DFT results

According to DFT (PBEsol), NiPtSi2 in Pm has a density of states within about 0.4 eV of the Fermi energy of 0.287 states/eV per atom.
According to MACE-MPA-0 (machine-learned potential), TiZrO4 in P-4m2 has a volume of 11.1 Å³ per atom.
At the PET-OMat-S (machine-learned potential) level, In2Al2AsSb3 in Imm2 (remark: without LO-TO splitting) shows a top zone-centre optical mode of 219 cm^-1.
According to vdW-DF-cx, Sr3CrN3 in P63/m has a volume of 19.0 Å³ per atom.
According to PBE+D3(BJ), Bi5AsSe3Te3 in P3m1 (remark: doubtful: the gap is so narrow that the bands may be inverted) has an electron effective mass of 0.23 mₑ.
At the PET-OMat-S (machine-learned potential) level, Co2PdNi3 in P3m1 (-4.5% biaxial strain in the (0001) plane) shows an E_strained − E_unstrained of 70.89 meV/atom and a mean in-plane normal stress in the tension-positive convention of -23.96 GPa.
At the Tersoff (force field) level, hexagonal-diamond Ge in P63/mmc shows an isotropic shear modulus μ (Hill approximation) of 58.08 GPa, an isotropic Young's modulus in the Voigt–Reuss–Hill (VRH) scheme of 138.8 GPa, a C11 of 156.7 GPa, a C12 of 39.40 GPa, a C13 of 31.25 GPa and a C33 of 164.9 GPa. When Ge (Fd-3m) is measured, the shear modulus is 55.7 GPa (isotropic average) and the Young's modulus is 128 GPa.
According to DFT (PBE), SnSiC2 in P63mc (-0.8% equibiaxial strain in (0001)) has a length of lattice vector a of 3.315 Å, a cell length c of 11.07 Å, a crystal density of 5.385 g/cc, an average nearest-neighbor distance of 1.959 Å, a minimum distance from Si to its nearest neighbors of 1.865 Å and a longest Si bond length in the first coordination shell of 2.000 Å.
According to DFT (PBEsol), Co2Rh in C2/m has a density of states within about 0.2 eV of the Fermi energy of 1.473 states/eV per atom, a spin polarization near EF of -17.33 % and a largest local spin magnetic moment μ_spin of 1.706 Bohr magnetons.
At the r2SCAN meta-GGA level, NbHf5N6 in P-3m1 (+0.5% equibiaxial strain in (0001)) shows a density of states within about 0.4 eV of the Fermi energy of 0.307 states/eV per atom, an E_strained − E_unstrained of 0.804 meV/atom and a mean in-plane normal stress in the tension-positive convention of 2.502 GPa.
At the PET-MAD-S 1.6 (machine-learned potential) level, Al2AsSb in R3m (+2% axial strain along [11-20] at fixed cross-section) shows an E_strained − E_unstrained of 3.270 meV/atom and a σ_uniaxial (tensile > 0) of 1.991 GPa.
At the optB88-vdW level, MoWN2 in Pmma (remark: doubtful: it includes the strain energy of another functional's geometry) shows an enthalpy of formation of -0.69 eV/atom.
At the DFT (PBEsol) level, V2TiHfO8 in Cmm2 (+1% equibiaxial strain in (010)) shows a density of states within about 0.4 eV of the Fermi energy of 0.372 states/eV per atom, a spin polarization near EF of 91.05 %, a largest local spin magnetic moment μ_spin of 1.033 Bohr magnetons, an E_strained − E_unstrained of 3.616 meV/atom and a mean in-plane normal stress in the tension-positive convention of 5.790 GPa.
According to HSEsol, a sheet of NiIBr (strained +1% along both in-plane axes) (remark: doubtful) has an ionisation energy of 6.10 eV.
At the PBE+D3(BJ) level, AuGaSSe in Cm shows a ⟨vF⟩ of 2.940 10⁵ m/s.
At the PET-OMAD-S (machine-learned potential) level, PbZnSSe in Pmm2 (remark: without LO-TO splitting) shows a top zone-centre optical mode of 320 cm^-1.
At the PBE+D3(BJ) level, SrBaF2Cl2 in Imma shows an electron effective mass of 0.56 mₑ.
At the PBE+D3(BJ) level, Mo3WSe8 in Pm shows a density of states within about 0.4 eV of the Fermi energy of 0.307 states/eV per atom.
According to DFT-LDA, ZnSiN2 in R3m has a calculated band gap of 0.85 eV.
According to DFT (PBEsol), Pt6FeMn in P4/mmm has a density of states within about 0.2 eV of the Fermi energy of 0.848 states/eV per atom, a spin polarization near EF of 2.45 % and a largest local spin magnetic moment μ_spin of 3.768 Bohr magnetons.
According to PBE+D3(BJ), TiReSe4 in P-6m2 has a volume of 20.2 Å³ per atom.
According to DFT (PBEsol), PtTe2 in P-3m1 has a density of states within about 0.2 eV of the Fermi energy of 0.425 states/eV per atom.
At the DFT (PBEsol) level, PdPtSi2 in Pm shows a volume of 14.7 Å³ per atom.
At the PET-OMAD-S (machine-learned potential) level, PbSn4Se5 in I4/mmm (+1.5% uniaxial strain along [100]) shows an E_strained − E_unstrained of 0.679 meV/atom and a σ_uniaxial (tensile > 0) of 0.540 GPa.
According to r2SCAN meta-GGA, AlB3N3P in Imm2 (at p = 1.5 GPa) has a calculated band gap of 1.39 eV.
At the DFT (PBE) level, CdPb3S4 in Pmmm shows an enthalpy of formation of -0.52 eV/atom.
According to DFT (PBE), FeS2 in Pnnm (on the lattice of FeSe2) (remark: doubtful) has an average nearest-neighbor distance of 2.377 Å and a mean distance d_avg of the 4 nearest atoms from the S site of 2.423 Å.
According to DFT (PBE), TiZrHfN3 in P3m1 (+1% uniaxial deformation along [0001]) has a density of states within about 0.2 eV of the Fermi energy of 0.358 states/eV per atom, an E_strained − E_unstrained of 1.040 meV/atom and a σ_uniaxial (tensile > 0) of 3.091 GPa.
At the DFT (PBEsol) level, Ba3Sn2Te7 in I4/mmm (at 1 GPa) shows a volume of 35.2 Å³ per atom.
According to rSCAN, Tl3AsS3 in R3m has a calculated smallest direct gap of 0.989 eV.
At the r2SCAN+rVV10 level, CoCl2 in C2/m shows a volume of 20.6 Å³ per atom. Experimentally, CoCl2 (R-3m) has a volume of 21.09 Å³/atom (diffraction).
According to DFT (PBE), In3CuAg2Au9 in P3m1 (at p = 6 GPa) has a volume of 19.6 Å³ per atom.